According to HSE06 hybrid DFT, the (110) cubic Mg$_{2}$AuAg surface (space group Fm$\bar{3}$m, no. 225) (6.9 Å thick film) (remark: doubtful) has a density of states within about 0.2 eV of the Fermi level of 0.365 states/eV per atom.
According to HSEsol, orthorhombic pentatantalum trisilicide (space group Fmmm, no. 69) has a density of states within about 0.4 eV of the Fermi level of 0.281 states/eV per atom.
According to GGA-PBEsol, SrRuGe3 (space group P63/mmc) has a formation energy of -0.45 eV per atom.
According to AM05, rhombohedral MnBi$_{2}$GeS$_{6}$ (space group R3, no. 146) (remark: not the ground state; doubtful: the moment doesn't fit the electron count, so bands are partly filled on this k-mesh) has a largest spin moment on one atom of 2.995 μB.
At the HSE06 hybrid DFT level, the (100) tetragonal Cd$_{2}$SnGeAs$_{4}$ surface (space group I$\bar{4}$, no. 82) (9.0 Å thick film) shows a computed band gap of 1.00 eV.
According to PET-OMat-S (machine-learned potential), the (001) tetragonal ScAu$_{4}$ surface (space group I4/m, no. 87) (4.0 Å thick film) has a surface energy of 1.15 J/m².
According to r²SCAN+SOC, the (001) surface of MgAgF4 (space group P21/c) (10.8 Å film) has a density of states within about 0.2 eV of the Fermi level of 0.663 states/eV per atom.
According to MS-PBEl, AgHg2InS4 (space group Cm) has a computed band gap of 0.00 eV.
According to LAK, trigonal ordered Hf$_{0.25}$Ti$_{0.75}$Se$_{2}$ (space group P$\bar{3}$m1, no. 164) (remark: doubtful: it includes the strain energy of another functional's geometry) has an energy of mixing from HfSe2 and TiSe2 in the P-3m1 structure of 10.38 meV/atom.
At the SG4 level, monoclinic TiCu$_{7}$Au$_{2}$ (space group C2/m, no. 12) (remark: doubtful: it includes the strain energy of another functional's geometry) shows an energy of mixing from TiAu9 and TiCu9 in the C2/m structure of -22.50 meV/atom.
According to r²SCAN+rVV10, a neutral vacancy on the W sublattice ($\mathrm{V_{W}}$) in orthorhombic NbW$_{2}$Mo$_{3}$ (space group Cmmm, no. 65) (36 atoms/cell) has a density of states within about 0.4 eV of the Fermi level of 0.548 states/eV per atom.
At the HSE06 hybrid DFT level, Sb substituting for Ga in β-GaS (space group P63/mmc) (1 in 16) shows a computed widest gap near the Fermi level of 1.427 eV and a computed gap between filled and empty levels of 1.427 eV. Experiment gives undoped GaS (layered hexagonal, P63/mmc) a band gap of 2.52 eV (photoconductivity spectroscopy).